Calculated properties

We ran r2SCAN meta-GGA on the (20-1) surface of Sm2Mo2C3 (C2/m) and found that its work function is 2.51 eV.
We ran r2SCAN+rVV10 on YPoSe (Cmcm) and found that its magnetization M is 0.00 μB/atom.
We ran G0W0@r2SCAN on actinium nitride (P6$_3$mc, No. 186) (start: r²SCAN) and found that its minimum direct G0W0 band gap (r2SCAN starting point) is 1.61 eV and its E$_g$,dir − E$_g$ (G0W0 on r2SCAN) is 0.65 eV.
We ran self-consistent phonons (a learned potential corrected by r2SCAN, on DFT's structure as the potential relaxed it when warm) on chalcopyrite silver thiogallate (I$\bar{4}$2d, No. 122) (temperature: 300) and found that its lowest static phonon frequency in the supercell at 300 K (SCPH, r2SCAN-corrected potential) is 27 cm-1, its SCPH static frequency of the lowest cell-doubling phonon at 300 K with an r2SCAN-corrected MLIP is 34 cm-1, its lowest static optical phonon frequency at Γ (SCPH, r²SCAN-corrected potential, 300 K) is 33 cm-1, its static ω of the lowest optical phonon at Γ (if polar, T = 300 K, SCPH, r²SCAN-corrected ML potential) is 33 cm-1, its σ^A (300 K, SCPH, r²SCAN-corrected MLIP, incl. zero-point motion) is 0.27 and its SCPH volume V at T = 300 K with an interatomic potential corrected to the r2SCAN level is 21.70 Å³/atom. In the lab, it shows a volume of 21.15 Å³/atom (diffraction).